HfZrSe2Te2 (space group P-3m1) was studied in OFR2, where its density of electronic states g(E) within roughly 0.4 eV on either side of the Fermi level equals 0.205 states/eV per atom.
Within r2SCAN, Pd1 Ru3 Sc4 (space group I41/amd, #141) is found to have a density of electronic states g(E) within roughly 0.4 eV on either side of the Fermi level of 0.543 states/eV per atom.
Within HSE06, Nb2 Re2 Se5 Te3 (space group P3m1, #156) (using the Pt2Re2Se5Te3 cell parameters) is found to have a density of electronic states g(E) within roughly 0.4 eV on either side of the Fermi level of 0.322 states/eV per atom and a spin polarisation in the vicinity of the Fermi level of 4.95 %.
Within PBEsol, G-phase MnAl12 (+1.5% equibiaxial strain in (001), other strain components zero) is found to have a density of electronic states g(E) within roughly 0.4 eV on either side of the Fermi level of 0.312 states/eV per atom, an energy difference ΔE with respect to the unstrained lattice of 4.993 meV per atom and an average in-plane stress (tensile positive) of 3.240 GPa.
VFeNi4 (space group Cmmm) (on the lattice of VFePd4) was studied in PBEsol (remark: doubtful), where its density of electronic states g(E) within roughly 0.4 eV on either side of the Fermi level equals 1.287 states/eV per atom, its G_Hill equals 40.62 GPa, its VRH-averaged elastic modulus E equals 89.36 GPa, its maximum atom-resolved spin moment equals 2.701 μB, its Hill-averaged Poisson ratio equals 0.100 and its longitudinal acoustic velocity (polycrystalline average) equals 3.647 km/s.
In experiments on unstrained VAu4 (I4/m), the ordered moment is 1 μB (for V, pulsed-field magnetization). VAu4 (space group C2/m) (-0.8% biaxial strain in the (001) plane) was studied in HSE06, where its density of electronic states g(E) within roughly 0.4 eV on either side of the Fermi level equals 0.228 states/eV per atom, its maximum atom-resolved spin moment equals 2.561 μB, its energy difference ΔE with respect to the unstrained lattice equals 1.031 meV per atom and its average in-plane stress (tensile positive) equals -1.257 GPa.
Ge1 Nb2 Si2 Ta1 Ti3 (space group Ima2, #46) was studied in r2SCAN, where its density of electronic states g(E) within roughly 0.4 eV on either side of the Fermi level equals 0.738 states/eV per atom and its energy relative to the ordered Amm2 structure equals -0.207 meV per atom.
Al3 Nb2 Ru1 (space group P63/mmc, #194) was studied in LDA, where its density of electronic states g(E) within roughly 0.4 eV on either side of the Fermi level equals 0.657 states/eV per atom.
Co2 Fe3 Ni7 (space group C2, #5) (+1% (001) biaxial strain) was studied in mBEEF, where its density of electronic states g(E) within roughly 0.4 eV on either side of the Fermi level equals 0.530 states/eV per atom, its spin polarisation in the vicinity of the Fermi level equals -46.08 % and its maximum atom-resolved spin moment equals 3.068 μB.
Mn4Ru8SbAs3 (space group Pm-3m) (-2.25% uniaxial strain along [001]) was studied in r2SCAN, where its density of electronic states g(E) within roughly 0.4 eV on either side of the Fermi level equals 0.515 states/eV per atom, its spin polarisation in the vicinity of the Fermi level equals 88.11 %, its maximum atom-resolved spin moment equals 3.719 μB, its energy difference ΔE with respect to the unstrained lattice equals 5.834 meV per atom and its uniaxial stress (+ tensile, − compressive) equals -6.026 GPa.
Al3 Cu10 Ni1 (space group P3m1, #156) was studied in LDA, where its density of electronic states g(E) within roughly 0.4 eV on either side of the Fermi level equals 0.410 states/eV per atom.
Co1 Nb2 Ru5 Ta2 (space group P-1, #2) was studied in PBEsol (remark: doubtful: it relaxed to a cell whose proportions differ from the given one's by over 8%), where its density of electronic states g(E) within roughly 0.4 eV on either side of the Fermi level equals 0.643 states/eV per atom, its G_Hill equals 102.5 GPa, its VRH-averaged elastic modulus E equals 272.6 GPa, its highest Gamma-point phonon wavenumber of the calculated cell equals 268.4 1/cm, its E − E(Cm order, 80% unlike pairs) equals -0.049 meV per atom and its Hill-averaged Poisson ratio equals 0.330.
Within r2SCAN, Co3 Ru2 Si10 (space group R-3m, #166) (P = 10 GPa) is found to have a density of electronic states g(E) within roughly 0.4 eV on either side of the Fermi level of 0.304 states/eV per atom.
Within mTASK, HT-TiPtGe (-0.75% (001) biaxial strain) (remark: doubtful: the average over energy may be far from the value at the Fermi level itself, and can even change the other way) is found to have a density of electronic states g(E) within roughly 0.4 eV on either side of the Fermi level of 0.302 states/eV per atom.
Co7Ni5 (space group Pmm2) was studied in HSE06 (remark: doubtful: the cell isn't fully relaxed), where its density of electronic states g(E) within roughly 0.4 eV on either side of the Fermi level equals 0.345 states/eV per atom, its spin polarisation in the vicinity of the Fermi level equals -33.83 % and its maximum atom-resolved spin moment equals 2.240 μB.
Within BEEF-vdW, Ca1 Ga1 Sn1 (space group P63/mmc, #194) (P = 3 GPa) is found to have a density of electronic states g(E) within roughly 0.4 eV on either side of the Fermi level of 0.170 states/eV per atom.
Within PBEsol, C2 Si1 Ti3 (space group P63/mmc, #194) (+3% equibiaxial strain in (10-10), other strain components zero) is found to have a density of electronic states g(E) within roughly 0.4 eV on either side of the Fermi level of 0.326 states/eV per atom, an energy difference ΔE with respect to the unstrained lattice of 29.70 meV per atom and an average in-plane stress (tensile positive) of 12.53 GPa.
Within LAK, bixbyite-type Ni2O3 is found to have a density of electronic states g(E) within roughly 0.4 eV on either side of the Fermi level of 0.299 states/eV per atom, a spin polarisation in the vicinity of the Fermi level of 98.77 % and a maximum atom-resolved spin moment of 1.009 μB.
Rh1 Ti4 Zn1 (space group P4/nmm, #129) was studied in PBEsol, where its density of electronic states g(E) within roughly 0.4 eV on either side of the Fermi level equals 0.734 states/eV per atom.
Within OFR2, As2 W1 (space group Pa-3, #205) is found to have a density of electronic states g(E) within roughly 0.4 eV on either side of the Fermi level of 1.293 states/eV per atom and a ΔE (vs. C2/m phase) of 632.9 meV per atom.
Within v2-sregTM, Li1 S2 Sm1 (space group R-3m, #166) is found to have a density of electronic states g(E) within roughly 0.4 eV on either side of the Fermi level of 0.821 states/eV per atom, a spin polarisation in the vicinity of the Fermi level of 99.36 % and a maximum atom-resolved spin moment of 5.008 μB.
Within r²SCAN-L, AgCu2GaS4 (space group Pmn21) (-1% uniaxial strain along [001]) is found to have a density of electronic states g(E) within roughly 0.4 eV on either side of the Fermi level of 0.698 states/eV per atom.
Co1 Ti8 Zn3 (space group P4/mmm, #123) (strained +4.5% in shear between [110] and [001]) was studied in BEEF-vdW, where its density of electronic states g(E) within roughly 0.4 eV on either side of the Fermi level equals 0.912 states/eV per atom, its spin polarisation in the vicinity of the Fermi level equals -0.29 % and its maximum atom-resolved spin moment equals 0.603 μB.
Within PBEsol, Nb1 Pt4 Ta1 (space group P-3m1, #164) is found to have a density of electronic states g(E) within roughly 0.4 eV on either side of the Fermi level of 1.036 states/eV per atom.
Within WC, Al1 Co2 Rh2 Ti2 Zn1 (space group P-4m2, #115) is found to have a density of electronic states g(E) within roughly 0.4 eV on either side of the Fermi level of 0.613 states/eV per atom.
Co1 Fe1 Sn2 Zr2 (space group P4212, #90) was studied in MS1, where its density of electronic states g(E) within roughly 0.4 eV on either side of the Fermi level equals 0.649 states/eV per atom, its spin polarisation in the vicinity of the Fermi level equals -12.96 % and its maximum atom-resolved spin moment equals 1.996 μB.
Cr3 N4 V4 W1 (space group Amm2, #38) (using the Nb4WCr3N4 cell parameters) was studied in TASK, where its density of electronic states g(E) within roughly 0.4 eV on either side of the Fermi level equals 0.622 states/eV per atom.
Within r2SCAN, Cu7 O12 Sc1 (space group Im-3, #204) is found to have a density of electronic states g(E) within roughly 0.4 eV on either side of the Fermi level of 0.370 states/eV per atom.
Ir1 Sn1 (space group Cmcm, #63) was studied in MS-B86bl, where its density of electronic states g(E) within roughly 0.4 eV on either side of the Fermi level equals 0.436 states/eV per atom.
Ti3Ru3IrPt2Sn3 (space group Imm2) (+2.25% uniaxial strain along [100]) was studied in r2SCAN (remark: doubtful: the average over energy may be far from the value at the Fermi level itself, and can even change the other way), where its density of electronic states g(E) within roughly 0.4 eV on either side of the Fermi level equals 0.330 states/eV per atom.
Within LDA, BaCrF6 (space group Fm-3m) (spins parallel) is found to have a density of electronic states g(E) within roughly 0.4 eV on either side of the Fermi level of 0.520 states/eV per atom, a spin polarisation in the vicinity of the Fermi level of 100 % and a maximum atom-resolved spin moment of 1.567 μB.
Within r²SCAN+D3(BJ), Re1 S8 W3 (space group P-6m2, #187) is found to have a density of electronic states g(E) within roughly 0.4 eV on either side of the Fermi level of 0.264 states/eV per atom.